RuIrCo2 (space group P4/mmm), same cell size and shape as TaIrCo2 by PBEsol (remark: without LO-TO splitting) → maximum zone-center phonon frequency (no LO-TO splitting) 189 cm⁻¹
MgMnSnO4 (space group Imma) by PBE+U → cell parameter a 6.201 Å, lattice parameter b 6.368 Å, cell length c 8.842 Å
CoCd5O6 (space group P3m1) by LDA (remark: doubtful: it includes the strain energy of another functional's geometry) → formation energy per atom -1.04 eV per atom
zinc(II) selenide (space group P63mc), same cell size and shape as ZnS by GLLB-SC → computed band-gap energy 3.27 eV [measured: unstrained ZnSe (wurtzite, P63mc): band gap 2.8 eV (0 K, direct)]
NbSn3S8 (space group R-3m) by PBE (remark: doubtful) → electronic density of states near the Fermi level (within about 0.4 eV) 0.303 states/eV per atom
WVS3Te (space group P3m1) by HSEsol → maximum spin magnetic moment on a single atom 1.119 μB
1T-tungsten disulphide by AM05 (remark: doubtful: it includes the strain energy of another functional's geometry) → formation energy per atom -0.67 eV per atom [measured: WS2 (P63/mmc): formation enthalpy -259.4 kJ/mol, or -0.8962 eV/atom (thermochemical tables)]
TiMoAlC (space group P-3m1), pressurized to 2 GPa by PBEsol → volume change -1.149 %
Ta3Si3C5 (space group Cm), biaxially strained by +3% in the (001) plane by MS2 → electronic density of states near the Fermi level (within about 0.4 eV) 0.216 states/eV per atom
aluminium antimonide (space group P63/mmc) by PBE → electronic density of states near the Fermi level (within about 0.2 eV) 0.388 states/eV per atom, mean magnitude of the group velocity on the Fermi surface 8.374 10⁵ m/s, relative energy vs. the wurtzite polymorph 200.3 meV atom⁻¹
HfSnS2Se2, 2D sheet, in-plane uniaxial ε = +3%, ⊥ shortest lattice translation, other dimensions kept constant by HSE06 (remark: doubtful) → IP 6.30 eV
InGaAs2 (space group Cm), -1.2% uniaxial strain along [100] by PBE → ΔE vs. the undeformed cell 1.013 meV atom⁻¹, longitudinal stress in uniaxial tension (+) or compression (−) -0.973 GPa